The (100) surface of YPd7Si2 (I4/mmm) (6.0 Å film) was studied in DFT (r2SCAN), where its theoretical bandgap equals 0.00 eV.

Within PET-OMAD-S (machine-learned potential), a (1 1 0)-oriented surface of cubic AsCdNa (F-43m, #216) (4.6 Å film) is found to have a surface energy per unit area of 0.31 J/m2.

Within r²SCAN+rVV10, a neutral nitrogen interstitial defect in tetragonal PdV2 (P4/nmm, #129) (24-atom cell) is found to have a density of electronic states g(E) within roughly 0.4 eV on either side of the Fermi level of 0.779 states/eV per atom.

Within DFT (PBEsol), osmium replacing ruthenium in tetragonal FeIr6Ru (P4/mmm, #123) (1 in 4) is found to have an energy of substitution of 0.12 eV.

rhombohedral As9In8Lu (R3m, #160) (far pair) was studied in DFT (PBEsol), where its theoretical energy gap between occupied and unoccupied states equals 0.143 eV.

Within DFT (r2SCAN), cerium replacing molybdenum in orthorhombic MoP2 (Cmc2_1, #36) (1 in 12) is found to have a density of electronic states g(E) within roughly 0.4 eV on either side of the Fermi level of 0.271 states/eV per atom.

Arsenic replacing silicon in hexagonal Lu5Si3 (P6_3/mcm, #193) (16.7% As) was studied in hybrid DFT (HSE06), where its density of electronic states g(E) within roughly 0.4 eV on either side of the Fermi level equals 0.402 states/eV per atom.

Within DFT (r2SCAN), the (001) surface of PtBiSb (P213) (13.2 Å film) is found to have a surface energy per unit area of 0.69 J/m2.

A (11-20)-oriented surface of trigonal ordered Cs0.5Rb0.5CdP (P-3m1, #164) (4.4 Å film) was studied in DFT (r2SCAN), where its surface energy per unit area equals 0.37 J/m2.

Within BEEF-vdW, the neutral iridium vacancy in tetragonal ordered Hf0.5Zr0.5Ir2Zn (P4/mmm, #123) (32-atom cell) is found to have a density of electronic states g(E) within roughly 0.4 eV on either side of the Fermi level of 0.282 states/eV per atom.

The neutral scandium vacancy (next to 5 Br and 1 Ni) in rhombohedral Br12NiSc7 (R-3, #148) (40-atom cell) was studied in PBEsol0, where its net spin magnetic moment per cell equals 1 μB and its maximum spin magnetic moment on a single atom equals 0.672 μB.

MgZr2Pt (P4mm) was studied in EAM (force field), where its lowest Γ-point phonon frequency excluding acoustic modes (imaginary reported as negative) equals 98.14 cm-1.

orthorhombic CaO3Zr (Pnma, #62) was studied in DFT (r2SCAN), where its volume equals 13.0 Å³/atom. Experimentally, it has a volume of 12.87 Å³/atom (diffraction).

Within DFT (r2SCAN), triclinic Cd2Te3Zn (P1, #1) is found to have a lattice parameter a of 6.398 angstrom, a unit cell dimension b of 7.856 angstrom and a c-axis length of 9.070 angstrom.

A (11-20)-oriented surface of trigonal CuPdSn2 (P-3m1, #164) (4.1 Å film) was studied in DFT (PBEsol) (remark: doubtful), where its WF equals 4.39 eV.

A thin film exposing the (10-11) face of MgZr2 (about 14 Å thick) was studied in DFT (LDA), where its density of electronic states g(E) within roughly 0.2 eV on either side of the Fermi level equals 0.919 states/eV per atom.

A (1 0 0)-oriented surface of orthorhombic AlTi4 (Imma, #74) (4.4 Å film) was studied in DFT (PBEsol), where its WF equals 4.14 eV.

Calcium replacing potassium (site 1 of 2) in rhombohedral BaI6K2Sn (R3, #146) (1 in 6) was studied in hybrid DFT (HSE06) (remark: doubtful), where its theoretical largest Eg near the Fermi energy equals 1.793 eV.

Within hybrid DFT (HSE06), a (0001)-oriented surface of rhombohedral Mo2TaW2 (R-3m, #166) (13.7 Å film) is found to have a theoretical bandgap of 0.00 eV.

A (11-20)-oriented surface of trigonal GeIKO6 (P312, #149) (10.1 Å film) was studied in DFT (LDA) (remark: doubtful: it includes the strain energy of another functional's geometry), where its surface energy per unit area equals 1.13 J/m2.

Within r²SCAN+SOC, rhombohedral Ge4Ru3W (R3, #146) is found to have a density of electronic states g(E) within roughly 0.4 eV on either side of the Fermi level of 0.574 states/eV per atom.

Within hybrid DFT (HSE06), the neutral titanium vacancy (site 4 of 5) in tetragonal Al11Ti5 (P4mm, #99) (32-atom cell) is found to have a density of electronic states g(E) within roughly 0.4 eV on either side of the Fermi level of 0.312 states/eV per atom.

A 2D slab of monoclinic I2NbSe2 (C2/m, #12) (1 layer) was studied in HSE12, where its theoretical bandgap equals 2.32 eV.

Iron replacing chromium in trigonal AsCrHf (P31m, #157) (1 in 9) was studied in SOGGA, where its density of electronic states g(E) within roughly 0.4 eV on either side of the Fermi level equals 0.675 states/eV per atom, its spin polarization ratio near the Fermi energy equals 1.68 %, its net spin magnetic moment per cell equals 0.718 μB and its maximum spin magnetic moment on a single atom equals 1.213 μB.